Computed values

cubic Cs2AgSbCl6 (pressurized to 4 GPa) was studied in DFT (LDA), where its hole eff. mass (directional harmonic avg.) equals 0.325 m_0.
Within DFT-PBE, zinc-blende ZnSe [F-43m] (+1.5% equibiaxial strain in (001)) is found to have a hole eff. mass (directional harmonic avg.) of 0.227 m_0, a total energy per atom referenced to zero strain of 2.387 meV/atom and an average in-plane stress (tensile positive) of 1.057 GPa. When unstrained ZnSe (zincblende, F-43m) is measured, the hole mass is 0.6 m_e.
rock-salt CsBr was studied in DFT-PBEsol (remark: doubtful), where its hole eff. mass (directional harmonic avg.) equals 1.393 m_0.
Within DFT-PBEsol, ordered Cd0.75Mg0.25S [P-4m2] is found to have a hole eff. mass (directional harmonic avg.) of 0.384 m_0, a GH of 17.48 GPa, a VRH Young's modulus of 47.83 GPa, an elastic tensor component C11 of 90.71 GPa and an elastic tensor component C12 of 38.34 GPa.
Within WC, B1 PbSe (+2.25% equibiaxial strain in (001)) (remark: doubtful: the gap is so narrow that the bands may be inverted) is found to have a hole eff. mass (directional harmonic avg.) of 0.100 m_0. In the lab, unstrained PbSe (Fm-3m) shows a hole mass of 0.34 m_e (weighted average).
Within DFT-PBEsol, matlockite-type BaFBr [P4/nmm] is found to have a hole eff. mass (directional harmonic avg.) of 1.048 m_0, a GH of 18.91 GPa, a VRH Young's modulus of 49.48 GPa, an elastic tensor component C11 of 70.49 GPa and an elastic tensor component C12 of 26.52 GPa. Experimentally, BaFBr (P4/nmm) has a C11 of 71.3 GPa (sound velocities) and a C12 of 25 GPa (sound velocities).
Within DFT-PBE, B1 MgO (uniaxially strained by +1.6% along [001]) is found to have a hole eff. mass (directional harmonic avg.) of 0.857 m_0.
Within DFT (LDA), vacancy-ordered double perovskite Cs2SnCl6 (pressurized to 3 GPa) (remark: doubtful) is found to have a hole eff. mass (directional harmonic avg.) of 1.156 m_0.